DFT results

Task: estimate the HSE06 result for orthorhombic TiVCr₂N₄ (space group Pmmm, orthorhombic) (remark: doubtful).
Answer: largest single-site spin moment (m_max) 2.728 Bohr magnetons

Q: What does SevenNet-0 (machine-learned potential) give for rhombohedral VCo₂Si₃ (space group R3m, rhombohedral)?
A: The heat of formation is -0.5 eV atom⁻¹.

Task: estimate the r²SCAN result for KInF3 (space group R-3).
Answer: isotropic shear modulus μ (Hill approximation) 8.33 GPa, isotropic Young's modulus in the Voigt–Reuss–Hill (VRH) scheme 23.16 GPa, C11 63.18 GPa, C12 40.56 GPa and C13 22.26 GPa

Q: What does PBEsol give for tetragonal Co₂Ru₂GeSi (space group P4mm, tetragonal)?
A: The N(E) within ~0.2 eV of E_F is 1.109 states/eV per atom, the spin polarization around the Fermi energy is -3.36 % and the largest single-site spin moment (m_max) is 0.973 Bohr magnetons.

Q: What does BEEF-vdW give for orthorhombic Fe₃PtPdNi₇ (space group Pmmm, orthorhombic) (applied [010]–[001] shear of +5.4%)?
A: The N(E) within ~0.4 eV of E_F is 0.936 states/eV per atom, the spin polarization around the Fermi energy is -64.00 % and the largest single-site spin moment (m_max) is 2.986 Bohr magnetons.

Task: estimate the r²SCAN result for cubic PtCu (space group Pm3̄m, cubic) (remark: doubtful: the cell is unstable against strain in DFT).
Answer: C11 205.0 GPa, C12 222.1 GPa and C44 106.0 GPa

Task: estimate the HSE06 result for hexagonal IrCo₅ (space group P6̄2m, hexagonal) (remark: doubtful: it relaxed to a cell whose proportions differ from the given one's by over 8%).
Answer: N(E) within ~0.2 eV of E_F 0.448 states/eV per atom, spin polarization around the Fermi energy -45.40 % and largest single-site spin moment (m_max) 2.123 Bohr magnetons

Task: estimate the PET-OMat-S (machine-learned potential) result for Ni2Ag2Cu3Al3 (space group Cm) (at 9 GPa).
Answer: V/N 13 Å³/atom

Task: estimate the PET-MAD-S 1.6 (machine-learned potential) result for trigonal InGaAlP₃ (space group P3m1, trigonal) (with the lattice vectors of InGaAlAs₃) (remark: without LO-TO splitting).
Answer: maximum zone-center phonon frequency (no LO-TO splitting) 396 cm⁻¹

Q: What does PET-OMat-S (machine-learned potential) give for monoclinic Rb₄CuAgP₂ (space group Cm, monoclinic)?
A: The V/N is 32 Å³/atom.

Task: estimate the revTPSS result for Zr7AlN2 (space group Fm-3m).
Answer: N(E) within ~0.2 eV of E_F 0.876 states/eV per atom

Q: What does HSE06+D3(BJ) give for monoclinic C₄H₆As₁₀ (space group P2₁/c, monoclinic)?
A: The calculated lowest direct bandgap is 0.705 eV.

Q: What does EV93 give for TlMnBr3 (space group Pm-3m)?
A: The electron effective mass is 0.84 m_0.

Task: estimate the r²SCAN result for alpha-Zn₂V₂O₇.
Answer: d_min(V–first shell) 1.667 angstrom and maximum first-shell bond length around vanadium 1.773 angstrom

Task: estimate the PET-MAD-S 1.6 (machine-learned potential) result for HgSnGePAs (space group Pm).
Answer: isotropic shear modulus μ (Hill approximation) 22.21 GPa, isotropic Young's modulus in the Voigt–Reuss–Hill (VRH) scheme 56.87 GPa, ν (Hill average) 0.280, polycrystalline longitudinal sound velocity 3.309 km/s, transverse wave speed c_T in a polycrystalline solid 1.829 km/s and elastic Debye temperature θ_D 207.8 K

Q: What does CHGNet 0.3.0 (machine-learned potential) give for tetragonal NaCaIrH₆ (space group P4/nmm, tetragonal) ((001) biaxial strain, ε = -0.8%)?
A: The strain energy E_s is 0.136 meV per atom and the mean biaxial stress (tension positive) is -0.243 GPa.

Q: What does PBEsol give for rhombohedral Mg₂AuZn₃ (space group R3̄m, rhombohedral)?
A: The V/N is 16 Å³/atom.

Q: What does PBEsol give for orthorhombic Hf₂AuAg (space group Pmma, orthorhombic)?
A: The N(E) within ~0.2 eV of E_F is 0.503 states/eV per atom.

Task: estimate the r²SCAN result for orthorhombic Ti₂N₂S (space group Cmc2₁, orthorhombic) (uniaxial strain ε = -1% along [001]) (remark: without LO-TO splitting).
Answer: maximum zone-center phonon frequency (no LO-TO splitting) 788 cm⁻¹

Q: What does OFR2 give for Zr3Ir2PdZnIn2 (space group Amm2) (remark: doubtful: it includes the strain energy of another functional's geometry)?
A: The heat of formation is -0.7 eV atom⁻¹.

Q: What does r²SCAN+D3(BJ) give for triclinic C₁₄H₁₂O₈S₄ (space group P1̄, triclinic) (1.5 GPa)?
A: The V/N is 10 Å³/atom.
Measurements on C14H12O8S4 (P-1) at ambient pressure find a volume of 11.43 Å³/atom (100 K, diffraction).

Q: What does LDA give for orthorhombic SrLi₂Pt (space group Cmcm, orthorhombic)?
A: The heat of formation is -0.5 eV atom⁻¹.

Q: What does HSE06 give for CoAl4Ni2Cu (space group P4mm)?
A: The V/N is 12 Å³/atom.

Q: What does MACE-MPA-0 (machine-learned potential) give for tetragonal SrAu₂Zn₂ (space group P4/nmm, tetragonal)?
A: The heat of formation is -0.5 eV atom⁻¹.

Q: What does r²SCAN give for tetragonal Rb₂VI₅Br (space group I4mm, tetragonal) (remark: doubtful: the gap is so narrow that the bands may be inverted)?
A: The hole eff. mass (directional harmonic avg.) is 1.070 m_0.

Task: estimate the PBEsol result for rhombohedral Ta₃FeCo₇Sn (space group R3m, rhombohedral) (6 GPa).
Answer: net magnetic moment μ 0.3 μB per atom

Task: estimate the DD-r²SCANH result for triclinic C₄H₅N₃O₂ (space group P1, triclinic) (+2% strain along the [010] axis, no transverse cell relaxation).
Answer: calculated energy gap 5.1 eV

Task: estimate the r²SCAN result for NiPt (space group P2/m).
Answer: net magnetic moment μ 0.6 μB per atom
In experiments on NiPt (disordered, Fm-3m), the saturation moment per atom is 0.25 μB (disordered, vibrating sample magnetometer).

Task: estimate the HSE12s result for cubic TaRuFeIn (space group F4̄3m, cubic).
Answer: calculated energy gap 1.4 eV

Task: estimate the r²SCAN result for Pb3Hg3S2Se4 (space group Cm).
Answer: average distance from the Hg site to its 4 nearest neighbors 2.685 angstrom

Q: What does PBEsol give for orthorhombic NaMg₂InSe₄ (space group Ama2, orthorhombic)?
A: The V/N is 28 Å³/atom.

Task: estimate the HSE06 result for monoclinic Y₄Te₃S₄ (space group C2/m, monoclinic).
Answer: calculated lowest direct bandgap 2.188 eV